r2SCAN run on Y4Ga3Sn [Pmm2, no. 25] finished: density = 5.717 g/cm³, avg. NN distance rNN = 2.876 Å, a = 4.113 Å, cell parameter along the b axis = 4.404 Å, c-axis lattice parameter = 10.96 Å, Y-site bond length averaged over the 7 nearest neighbours = 3.133 Å
PET-OMat-S+D3(BJ) (machine-learned potential) run on Mg5Hg2Se3Te4 [R3m, no. 160] finished: formation enthalpy = -0.7 eV/atom
MACE-MPA-0+D3(BJ) (machine-learned potential) run on ZnGe2O5 [P-1] finished: wavenumber of the lowest-lying optical phonon at the Brillouin zone centre (negative if imaginary) = 91.14 1/cm
HSE06 run on CuCr5Se8 [F-43m, no. 216], (001)-plane biaxial strain: -1.2% finished: largest atomic spin magnetic moment = 3.540 μ_B
HSE06 run on SrTiH4 [R-3m, no. 166] finished: wavenumber of the lowest-lying optical phonon at the Brillouin zone centre (negative if imaginary) = 128.6 1/cm
r2SCAN run on Sc3Zr2Co2 [C2/m, no. 12], pressure: 8 GPa finished: longest Co bond length in the first coordination shell = 2.684 Å, relative volume variation = -7.894 %
SevenNet-l3i5 (machine-learned potential) run on YSc4GaN6 [P2/m] finished: B0 = 189 GPa
r2SCAN run on TiTe3 [P4/mmm], -1% biaxial strain in the (110) plane finished: volume = 28 Å3/atom
HSE06 run on CuAgZnSiSe2Te2 [C2] finished: computed direct band gap = 0.968 eV
PET-OMAD-S (machine-learned potential) run on orthorhombic NiGe [Pnma], +1% biaxial strain in the (001) plane finished: volume = 13 Å3/atom [observed: unstrained NiGe (Pnma): volume 13.40 Å³/atom (diffraction)]
PET-OMat-S (machine-learned potential) run on Mg2Zn3S4Se [I-4m2, no. 119] (remark: without LO-TO splitting) finished: highest phonon wavenumber at q = 0 (without LO–TO splitting) = 386 1/cm
PET-OMAD-S (machine-learned potential) run on V4Mo3 [I4/mmm] finished: B0 = 205 GPa
PBEsol run on Pt3CuSi6 [R-3m, no. 166] finished: formation enthalpy = -0.4 eV/atom
r2SCAN run on UPtIn [P-62m], +4.5% biaxial strain in the (10-10) plane finished: computed Eg = 0.0 eV
MS0 run on AuPbBi [P3m1, no. 156], ε_biax = +2% in the (0001) plane, all other strains zero finished: density of states within about 0.2 eV of the Fermi energy = 0.413 states/eV per atom, average band velocity magnitude at EF = 9.013 10⁵ m/s, mean biaxial stress (tension positive) = 1.492 GPa
BLYP+D3(BJ) run on Mg3SSeTe [Imm2, no. 44] finished: θD from elastic constants = 235.9 K
r2SCAN run on BaSc2HfO6 [P4/mmm, no. 123] finished: electron effective mass = 0.65 mₑ
PBEsol run on TaNbV2Cr2 [Imm2] finished: volume = 14 Å3/atom
r2SCAN run on Ti2WFe3 [P4/mmm] (remark: doubtful) finished: density of states within about 0.2 eV of the Fermi energy = 0.730 states/eV per atom, spin polarisation of the electronic states near the Fermi level = 13.08 %, largest atomic spin magnetic moment = 1.978 μ_B
PBEsol+SOC run on RuCo5Al4 [P4/mmm, no. 123], pressure: 5 GPa finished: density of states within about 0.2 eV of the Fermi energy = 0.692 states/eV per atom, largest atomic spin magnetic moment = 0.711 μ_B, highest atom-resolved orbital moment mL in absolute value = 0.026 μ_B
r2SCAN run on Ta4Pd [I4/m], at 7.5 GPa finished: density of states within about 0.2 eV of the Fermi energy = 0.824 states/eV per atom
PET-MAD-S 1.6 (machine-learned potential) run on BaGa2Se4 [Cccm, no. 66], (010)-plane biaxial strain: +0.75% finished: volume = 30 Å3/atom
HSE06 run on BaMg2P2O8 [P-3], -3% biaxial strain in the (0001) plane, other dimensions held finished: computed Eg = 6.9 eV
PET-OMat-S (machine-learned potential) run on ZnInGaSe2Te2 [C2, no. 5] finished: Hill shear modulus = 17.33 GPa, Hill Young's modulus EH = 43.38 GPa, Poisson's ratio (Voigt–Reuss–Hill average) = 0.252, polycrystalline longitudinal elastic wave velocity vl = 3.175 km s⁻¹, isotropic aggregate VS = 1.829 km s⁻¹, θD from elastic constants = 193.8 K
PBEsol run on Zr2MnNi2 [Immm, no. 71] finished: volume = 15 Å3/atom
vdW-DF-C09 run on AgBi [P63/mmc, no. 194] finished: average band velocity magnitude at EF = 8.730 10⁵ m/s
r2SCAN run on AgCd2GaTe4 [Pm, no. 6] finished: density = 5.683 g/cm³, avg. NN distance rNN = 2.696 Å, a = 7.459 Å, cell parameter along the b axis = 4.515 Å, c-axis lattice parameter = 7.921 Å, lattice angle β of the conventional cell = 90.36 °
PBEsol run on BaSrCd2 [R3m, no. 160] finished: single-crystal elastic constant C13 = 10.22 GPa, single-crystal elastic constant C33 = 11.68 GPa, single-crystal elastic constant C44 = 6.66 GPa, Poisson's ratio (Voigt–Reuss–Hill average) = 0.268, polycrystalline longitudinal elastic wave velocity vl = 2.393 km s⁻¹, isotropic aggregate VS = 1.347 km s⁻¹
LAK run on Mg7In [P-6m2, no. 187] finished: formation enthalpy = 0.0 eV/atom
PBEsol run on Mg2Cd2S3Se [R3m], on the lattice of Mg2Zn2S3Se finished: onset of the high-absorption region (α ≥ 10/μm) = 3.611 eV, reflectance at 589 nm = 20.48 %, refractive index n (λ = 589 nm) = 2.645, Im(ñ) at 589 nm = 0.138, refractive index n (λ = 193 nm) = 2.576, Im(ñ) at 193 nm = 1.785
PBEsol run on LuTi2Ir2 [I4/mmm, no. 139] finished: formation enthalpy = -0.7 eV/atom
HSE06 run on Pd7Al [Fm-3m, no. 225] finished: density of states within about 0.2 eV of the Fermi energy = 0.901 states/eV per atom